DFT results

compound	space group	case	functional	remark	result	experiment
ScZrN2	#164	-	r²SCAN with the coupling to phonons	-	electronic specific heat coefficient γ calculated with r2SCAN 3.38 mJ/(mol K²)	-
perovskite cadmium titanium oxide	#62	-	HSE06	-	calculated band gap 3.75 eV	band gap 2.8 eV (powder, diffuse reflectance)
beta-cristobalite silicon dioxide	#122	-	HSE06	-	net magnetic moment μ 0.00 μB/atom	-
GdCuO2	#141	-	r2SCAN	-	net magnetic moment μ 0.00 μB/atom	-
NaBa4Ga2B8O18Br3	P42nm	-	r2SCAN	-	ΔE_f -2.69 eV/atom	-
SiTeSe	#14	carriers: electrons	HSE06	-	min[E_CB2(k) − E_CB1(k)] for k near the CBM (HSE06, up to 5 eV) 0.00 eV; limited electron density-of-states effective mass (HSE06) 1.73 m_0	-
Na2PtIn	P63/mmc	-	r2SCAN	-	compression modulus 45 GPa	-
CsCuO	#73	-	r²SCAN+U	-	ΔE_f -1.10 eV/atom	-
K2Au3	Immm	-	PBEsol	-	G-modulus 17 GPa; elastic modulus (E) 46 GPa	-
TlCu2S2	#139	-	r²SCAN+rVV10	-	mean atomic volume 18.7 Å³/atom	volume 19.09 Å³/atom (diffraction)
TaW7	Im-3m	-	r2SCAN	-	ΔE_f -0.06 eV/atom	-
YSiHBrF3	#10	-	an independent-particle absorption spectrum (r²SCAN, shifted to HSE06's gap)	-	calculated absorption onset relative to the band gap 0.05 eV; birefringence value (Δn) at λ = 589 nm 0.294; real part of the complex refractive index at 589 nm 1.76	-
IrTeSe	Pnma	-	r²SCAN+rVV10 with the gap of HSE06, with independent particles	-	film extinction coefficient at 365 nm 2.40; refractive index n of the film at 365 nm 3.86	-
MgGa(BO3)(CO3)	#146	-	BSE on r²SCAN	-	X-ray linear dichroism (XLD) at the boron K edge 27.20 Mb	-
Mg3WN4	Pmn21	-	r2SCAN	-	largest principal value of the r2SCAN BTE lattice thermal conductivity tensor at 300 K 41.81 W m⁻¹ K⁻¹; r2SCAN isotope effect P = (κ_pure − κ_nat)/κ_nat on the lattice thermal conductivity at 300 K 3.7 %	-
MgWMo2N6	#160	temperature: 300	r2SCAN	-	κ_L along c at 300 K (r2SCAN-BTE) 30.09 W m⁻¹ K⁻¹; r2SCAN isotope effect P = (κ_pure − κ_nat)/κ_nat on the lattice thermal conductivity at 300 K 25.6 %	-
zircon-type ScPO4	I41/amd	-	r2SCAN	-	G-modulus 88 GPa; elastic modulus (E) 226 GPa	-
Sr4CrV3O12	#65	-	r²SCAN+U	without LO-TO splitting	highest Γ-point phonon frequency 775 cm^-1	-
Al2GeTe	#122	temperature: 300	HSE06	-	phonon thermal conductivity in the direction of highest conductivity at 300 K from HSE06 Boltzmann transport calculations 22.72 W m⁻¹ K⁻¹; mean lattice contribution to the thermal conductivity at 300 K with all elements monoisotopic (Boltzmann equation, HSE06) 23.54 W m⁻¹ K⁻¹; proportion of heat-carrying phonon scattering due to 4-phonon interactions at 300 K (Peierls-Boltzmann equation, HSE06 hybrid functional) 8.5 %; cutoff MFP giving half of the total lattice thermal conductivity at 300 K by the BTE with the HSE06 hybrid functional 339.7 nm; phonon thermal conductivity along a at 300 K from the BTE with HSE06 force constants 22.72 W m⁻¹ K⁻¹; BTE-calculated LTC along the b axis at 300 K using HSE06 22.72 W m⁻¹ K⁻¹	-
SrTa3O8	#65	-	r2SCAN	-	spectral width of the transparent region above the lowest plasmon frequency 2.08 eV; width of the photon-energy range with indefinite permittivity 0.55 eV; C* (CIE L*C*h) 27; perceptual lightness L* 33; a* (+ red, − green) 26; CIE 1976 colour parameter b* -3	-
AgCuZn2Au2Si2Te8	P2	-	strained cells' levels (r²SCAN, without spin-orbit coupling)	-	valence-band deformation potential 2.5 eV	-
sodium ferrate(VI)	#63	-	r²SCAN+U	-	net magnetic moment μ 0.00 μB/atom	-
yttrium sesquisulfide	#60	carriers: electrons, per-atom: 0.1	r2SCAN	-	T_c at 0.1 e/atom electron doping (r2SCAN) 0.7 K; T_c (anisotropic, r2SCAN, 0.1 e⁻/atom doping) 0.9 K; r2SCAN electron-phonon coupling constant λ at a doping of 0.1 electrons per atom 0.41; logarithmic average phonon frequency ω_log at a doping of 0.1 electrons per atom in r2SCAN 14.9 meV	-
Zn2AuAlTe4	#31	-	r²SCAN+rVV10	-	net magnetic moment μ 0.00 μB/atom	-